YbAgO2 (R-3m): calculated and measured properties

Volume
- calculated, r2SCAN: 15.79 Å³/atom
- lab: 14.95 Å³/atom (diffraction)

Lattice constant c
- calculated, r2SCAN: 18.58 Å
- lab: 18.214 Å (diffraction)
- lab: 18.587 Å (powder XRD)

Lattice constant a
- calculated, r2SCAN: 3.435 Å
- lab: 3.44 Å (powder XRD)